Calculated properties

DFT (LDA) predicts that α-MgCl2 (R-3m) has a compression modulus of 25 GPa.
DFT-PBE gives 6H-ZnS (P63mc) a computed Eg^dir of 2.029 eV. When it is measured, the band gap is 3.84 eV (6H).
HSE06@PBE predicts that tetragonal ordered Mg0.5Cd0.5SnP2 (I-4) has a computed band-gap energy of 1.63 eV.
DFT-r2SCAN gives orthorhombic ordered Hf0.5Ti0.5O2 (Pmmm) (+1.5% [010] uniaxial strain) a unit-cell edge length a of 3.083 angstrom, a b of 6.749 angstrom, a c-axis length of 6.692 angstrom, a D_calc of 6.924 g cm⁻³, an average distance from each atom to its closest neighbor of 2.008 angstrom and a min. O–1NN distance of 1.991 angstrom. When unstrained Hf0.5Ti0.5O2 (Pbcn) is measured, the density is 7.21 g/cm³.
DFT (LDA) gives tetragonal MgGeO2 (P4mm) (remark: doubtful: it includes the strain energy of another functional's geometry) an E_f of -1.71 eV/atom.
PBE+U predicts that A-site-ordered perovskite Cu3Mn4BiO12 has an average volume per atom of 10.4 Å^3/atom.
PET-OMat-S (machine-learned potential) predicts that CdHg3SeTe3 (P4/mmm) has an E_f of -0.07 eV/atom.
DFT-PBEsol predicts that rhombohedral BaAl2ZrO6 (R32) (at 4.5 GPa) has a unit-cell edge length a of 5.312 angstrom, a c-axis length of 12.99 angstrom, a D_calc of 5.940 g cm⁻³, an average distance from each atom to its closest neighbor of 1.982 angstrom, a min. Al–1NN distance of 1.860 angstrom and a longest Al–X distance (X = first-shell neighbor) of 1.995 angstrom.
DFT (LDA) predicts that In4S3Te3 (C2/m) (remark: doubtful: it includes the strain energy of another functional's geometry) has an E_f of -0.40 eV/atom.
PBEsol+D3(BJ) predicts that beta-SiBr4 (at 1 GPa) has a computed band-gap energy of 4.05 eV.
HSE06@PBE predicts that 4H-SiC (+2% (0001) biaxial strain, out-of-plane dimension fixed) has a computed band-gap energy of 3.09 eV. In experiments on unstrained SiC (4H, P63mc), the band gap is 3.27 eV.
DFT-PBE predicts that trigonal CaCd2As2 (P-3m1) has a unit-cell edge length a of 4.452 angstrom, a c-axis length of 7.228 angstrom, a D_calc of 5.552 g cm⁻³, an average distance from each atom to its closest neighbor of 2.807 angstrom, a min. As–1NN distance of 2.739 angstrom and a longest As–X distance (X = first-shell neighbor) of 3.081 angstrom. In experiments on it, a = 4.391, c = 7.184 Å and the density is 5.74 g/cm³ (CaAl2Si2 type, X-ray density, X-ray diffraction).